Computed values

With HSE06, we obtain for AuSrSbTe3 (P21/m) a unit-cell parameter a of 8.980 Å, a length of lattice vector b of 4.422 Å, a unit-cell parameter c of 9.746 Å, a ρ of 6.895 g cm⁻³, a mean distance to the closest neighbouring atom of 2.978 Å and a lattice parameter β (conventional cell) of 100.9 degrees.
Calculations on a neutral vacant Sn site (Va_{Sn}) (5-fold site) in La2Rh4GaSn3 intermetallic (P-4m2) (simulation box of 30 atoms) with HSE06 yield a density of states within about 0.4 eV of the Fermi energy of 0.508 states/eV per atom.
Calculations on Ag3ScAs2O7N (P1) (pair in the middle configuration) with HSE06 yield a theoretical largest energy gap near the Fermi level of 1.306 eV and a theoretical HOMO-LUMO energy gap ΔEHL of 1.306 eV.
With HISS, we obtain for the (0 0 1) face of rubidium lithium bromide (RbLiBr2) (P4/nmm) (9.6 Å thick) a theoretical energy band gap of 5.50 eV.
Calculations on the (1 0 0) face of strontium scandium arsenide (SrScAs) (P4/nmm) (6.4 Å thick) with r²SCAN+D3(BJ)-ATM yield a surface energy of 0.93 J/m².
Calculations on the Cd2PbSeTe2 (0 1 0) surface (Cm) (4.5 Å thick) with r2SCAN yield an ionisation energy of 5.52 eV.
With r²SCAN+SOC, we obtain for a neutral vacant P site (Va_{P}) (site 3 of 4) in In8P7As (Pmmm) (32-atom supercell, referenced to the pure elements) (remark: doubtful: it includes the strain energy of another functional's geometry) a formation energy E_f of 0.02 eV.
With r2SCAN, we obtain for AgCuSnTe3 (P21/m) (remark: doubtful: it includes the strain energy of another functional's geometry) a formation energy per atom of -0.07 eV/atom.
With rev-vdW-DF2, we obtain for Rh3InGaS2 (R-3m) a mean atomic volume of 17.3 Å^3/atom.
With PBEsol, we obtain for CdGeP2 (Cm) a mean atomic volume of 22.8 Å^3/atom. In the lab, CdGeP2 (I-42d) shows a volume of 22.15 Å³/atom (diffraction).
With MS-PBEl, we obtain for a neutral vacant Sb site (Va_{Sb}) (site 2 of 4) in Al3PSb2 (Pm) (simulation box of 48 atoms) a theoretical largest energy gap near the Fermi level of 0.536 eV and a theoretical HOMO-LUMO energy gap ΔEHL of 0.000 eV.
With r2SCAN, we obtain for copper silver oxide (CuAg3O4) (Fmmm) a ρ of 6.894 g cm⁻³, a mean distance to the closest neighbouring atom of 1.978 Å, a unit-cell parameter a of 6.041 Å, a length of lattice vector b of 6.641 Å, a unit-cell parameter c of 10.83 Å and an average bond length from Ag to its 4 closest atoms of 2.163 Å.
With HSE06, we obtain for lanthanum gold oxide (LaAuO3) (P21/m) a theoretical direct band gap of 3.552 eV.
Calculations on Cu2CoSiO5 (C2/m) with AM05+U yield a maximum spin magnetic moment on a single atom of 2.710 μ_B.
With r2SCAN, we obtain for a Zn atom occupying a Fe lattice site (Zn_{Fe}) in ε-FeSi (substitution level 1/16) a substitution energy E_sub of 1.30 eV.
With r²SCAN+D3(BJ)-ATM, we obtain for a P atom occupying a S lattice site (P_{S}) in cesium cadmium sulfide (Cs2CdS2) (Ibam) (substitution level 1/12) (remark: doubtful) a theoretical largest energy gap near the Fermi level of 1.454 eV.
Calculations on calcium iron iridium phosphide (CaFeIrP2) (I-4m2) with PET-OMat-S (machine-learned potential) yield a G_Hill of 69.52 GPa, an E_Hill of 166.1 GPa, an elastic constant C11 of 243.6 GPa, an elastic constant C12 of 78.01 GPa, an elastic constant C13 of 49.41 GPa and an elastic constant C33 of 87.77 GPa.
With r2SCAN, we obtain for Al2Li2SeS3 (C2) a LiAlS2–LiAlSe2 mixing energy (I-42d endmembers as reference) of 4.077 meV per atom.
Calculations on a neutral vacant Hf site (Va_{Hf}) in HfGaAl2 intermetallic (I4/mmm) (simulation box of 36 atoms) with r2SCAN yield an average nearest-neighbor outward relaxation at the defect site of -0.056 Å and a max. displacement of host atoms of 0.206 Å.
With MACE-MPA-0 (machine-learned potential), we obtain for Zn7S3Te2Se2 (Imm2) a mean atomic volume of 23.7 Å^3/atom.
With HSE06, we obtain for Sr2Mn3As2O2 (I4/mmm) a theoretical energy band gap of 0.00 eV.
With HISS, we obtain for perovskite GaYO3 (Pnma) a theoretical energy band gap of 6.89 eV.
Calculations on P substituting for O in LaLuCu2O2Se2 (P4mm) (1 in 8) with r2SCAN yield a unit-cell parameter c of 8.780 Å, an average bond length at the dopant site (4 nearest neighbors) of 2.614 Å and a change in cell volume per atom of 4.670 %.
Calculations on PdAg3 intermetallic (P63/mmc) with r2SCAN yield a mean atomic volume of 16.6 Å^3/atom.
With r²SCAN+SOC, we obtain for the (1 1 0) face of TiMo3 intermetallic (Fm-3m) (11.0 Å thick) (remark: doubtful) a density of states within about 0.2 eV of the Fermi energy of 0.849 states/eV per atom.
Calculations on cesium palladium sulfide (Cs2PdS2) (Immm) with PBEsol+DMFT yield a maximum dynamically screened moment of a d shell in the paramagnetic state of 0.031 μ_B and an instantaneous d-shell moment (maximum over sites) of 0.789 μ_B.
With r2SCAN, we obtain for the (0 0 1) face of GdBi intermetallic (Fm-3m) (12.6 Å thick) a maximum spin magnetic moment on a single atom of 6.806 μ_B.
With r²SCAN+rVV10, we obtain for N substituting for O (site 1 of 6) in WMoO6 (Pm) (1 in 24) (remark: doubtful) a net spin magnetic moment per cell of 0.997 μ_B and a maximum spin magnetic moment on a single atom of 0.581 μ_B.
Calculations on the (1 0 1) face of Y5Ir4Ni intermetallic (P4/mmm) (9.8 Å thick) with HSE06 yield a density of states within about 0.2 eV of the Fermi energy of 0.467 states/eV per atom.
Calculations on the (1 0 0) face of SrAgZn2In intermetallic (Imm2) (8.7 Å thick) with optPBE-vdW yield an E_vac − EF of 3.60 eV.
Calculations on yttrium tantalum selenide (YTa7Se4) (C2/m) (near configuration) with r²SCAN+D3(BJ) yield a d_min(Y–Y) of 2.831 Å.
Calculations on a neutral vacant H site (Va_{H}) in H4CoO2Br2 (C2/m) (simulation box of 27 atoms) with HSE06 yield a theoretical HOMO-LUMO energy gap ΔEHL of 2.082 eV and a net spin magnetic moment per cell of 10 μ_B.